Calculations on wurtzite CdTe (P6_3mc) with PBE+D4 yield a volume per atom of 35 Å³ per atom. Experiment gives CdTe (F-43m) a volume of 34.01 Å³/atom (diffraction). With LDA, we obtain for rock-salt TiN (Fm-3m) a volume per atom of 9 Å³ per atom. In the lab, TiN (Fm-3m) shows a volume of 9.51 Å³/atom (diffraction). With PET-OMat-S+D3(BJ) (machine-learned potential), we obtain for W4S3Se5 (Cm) (-1.5% uniaxial strain along [010]) a volume per atom of 19 Å³ per atom. With PBE, we obtain for cubic antiperovskite Ca3SnO a volume per atom of 23 Å³ per atom. Experiment gives it a volume of 22.59 Å³/atom (diffraction). Calculations on BaWO3 (Pm-3m) with PET-OMat-S (machine-learned potential) yield a volume per atom of 15 Å³ per atom. Calculations on wurtzite ZnS with r²SCAN+D4 yield a volume per atom of 19 Å³ per atom. In the lab, it shows a volume of 19.81 Å³/atom (diffraction). With PET-OMAD-S (machine-learned potential), we obtain for AgBiO3 (R-3) (-0.8% biaxial strain in the (0001) plane) a volume per atom of 14 Å³ per atom. As measured, unstrained AgBiO3 (R-3) has a volume of 14.81 Å³/atom (diffraction). With LDA, we obtain for RhTi5Al6 (P4/mmm) a volume per atom of 15 Å³ per atom. With LDA, we obtain for SnGe (Fm-3m) a volume per atom of 23 Å³ per atom. With LDA, we obtain for SnMgTe2 (P-6m2) (P = 4 GPa) a volume per atom of 33 Å³ per atom. Calculations on ordered TiPtSi0.5Ge0.5 (P-4m2) (uniaxially strained by -1.2% along [100]) with PET-OMAD-S (machine-learned potential) yield a volume per atom of 17 Å³ per atom. Calculations on Ca4Mn5P5 (Amm2) with PBE yield a volume per atom of 18 Å³ per atom. Calculations on TiTa2MoAl8 (Imm2) with PET-OMAD-S (machine-learned potential) yield a volume per atom of 15 Å³ per atom. With PET-OMat-S (machine-learned potential), we obtain for O3-NaScO2 a volume per atom of 12 Å³ per atom. As measured, it has a volume of 11.77 Å³/atom (diffraction). Calculations on rock-salt InAs with r2SCAN yield a volume per atom of 23 Å³ per atom. Experiment gives InAs (F-43m) a volume of 27.79 Å³/atom (diffraction). Calculations on B2 RhAl (Pm-3m) with rSCAN yield a volume per atom of 13 Å³ per atom. Calculations on ZrCl4 (P2/c) (P = 1.5 GPa) with PBE+D3(BJ) yield a volume per atom of 25 Å³ per atom. When ZrCl4 (P2/c) at ambient pressure is measured, the volume is 27.82 Å³/atom (diffraction). With PET-OMAD-S+D3(BJ) (machine-learned potential), we obtain for CaMg7Si4 (P-43m) a volume per atom of 21 Å³ per atom. Calculations on CuNi4AlSe8 (F-43m) with PBE yield a volume per atom of 19 Å³ per atom. Calculations on AgGaO2 (Cmmm) with PBE yield a volume per atom of 15 Å³ per atom. In experiments on AgGaO2 (Pna21), the volume is 13.59 Å³/atom (293 K, diffraction). With PBEsol, we obtain for HfZrMo2N4 (Pmm2) (-1% biaxial strain in the (001) plane) a volume per atom of 10 Å³ per atom. Calculations on anatase TiO2 with PBE yield a volume per atom of 12 Å³ per atom. When it is measured, the volume is 11.17 Å³/atom (diffraction). With SevenNet-l3i5 (machine-learned potential), we obtain for Pb2LaNbO6 (Pmm2) a volume per atom of 18 Å³ per atom. Calculations on InCu3O2 (R-3m) ((0001) biaxial strain, ε = -1.6%) with PET-OMAD-S (machine-learned potential) yield a volume per atom of 15 Å³ per atom.